1. Co4PtMn3 in R3m: PBEsol (remark: doubtful) volume per atom 11 Å³ per atom
2. FeRu5Sn6 in C2/m: BEEF-vdW volume per atom 20 Å³ per atom
3. HgZn3S4 in P3m1: r2SCAN volume per atom 21 Å³ per atom
4. Ti2Ta2Nb2C3 in C2/m, -0.75% uniaxial strain along [100]: SevenNet-0 (machine-learned potential) volume per atom 14 Å³ per atom
5. LuBiO2 in R-3m: SevenNet-l3i5 (machine-learned potential) volume per atom 17 Å³ per atom
6. In6N4PAs in P3m1: optB88-vdW volume per atom 20 Å³ per atom
7. MgZn3STe3 in Amm2, +2% uniaxial strain along [100]: PET-OMat-S (machine-learned potential) volume per atom 29 Å³ per atom
8. rubidium fluoride in R3m: PBEsol volume per atom 22 Å³ per atom; vs experiment: RbF (Fm-3m): volume 22.43 Å³/atom (diffraction)
9. HfZr2Se6 in P-31c, +2% biaxial strain in the (0001) plane: rev-vdW-DF2 volume per atom 26 Å³ per atom
10. Sn5Pb3Si2 in Imm2, -3% biaxial strain in the (010) plane: r2SCAN volume per atom 33 Å³ per atom
11. alpha-As2Te3 in C2/m, +1% uniaxial strain along [001]: r2SCAN+D3(BJ) volume per atom 29 Å³ per atom; vs experiment: unstrained As2Te3 (C2/m): volume 28.35 Å³/atom (300 K, diffraction)
12. Ti4InO3 in P63/mmc: GFN1-xTB (tight binding) (remark: doubtful: it relaxed to a cell whose proportions differ from the given one's by over 8%) volume per atom 10 Å³ per atom
13. CaGe2S3 in P-3m1: HISS volume per atom 21 Å³ per atom
14. GeSnSTe in P4/mmm, at 2 GPa: PBEsol volume per atom 25 Å³ per atom
15. VRu3 in P63/mmc: SevenNet-l3i5 (machine-learned potential) volume per atom 14 Å³ per atom
16. CaMgMo2N6 in P1, -2% biaxial strain in the (010) plane: PET-OMAD-S (machine-learned potential) volume per atom 14 Å³ per atom
17. MnCo2Ge in Fm-3m: PET-OMat-S (machine-learned potential) volume per atom 12 Å³ per atom
18. HfTi3C2N2 in R-3m: r2SCAN volume per atom 10 Å³ per atom
19. C4H6N6O3 in C2/c, at 3 GPa: r2SCAN+D3(BJ)-ATM volume per atom 8 Å³ per atom; vs experiment: C4H6N6O3 (C2/c) at ambient pressure: volume 9.76 Å³/atom (100 K, diffraction)
20. Ti12Cu3Ni in I4/mmm, +1% uniaxial strain along [110]: r2SCAN volume per atom 16 Å³ per atom
21. Cu2CdGeTe4 in I-42m, -1.2% biaxial strain in the (001) plane: LDA volume per atom 27 Å³ per atom
22. Hg2Zn3Se4Te in Imm2: r2SCAN volume per atom 26 Å³ per atom
23. Ti2TaMoNi2 in P4mm: HSE12s volume per atom 14 Å³ per atom
24. copper germanium selenide in Cm: PBEsol volume per atom 21 Å³ per atom; vs experiment: Cu2GeSe3 (Cc): volume 21.48 Å³/atom (293 K, diffraction)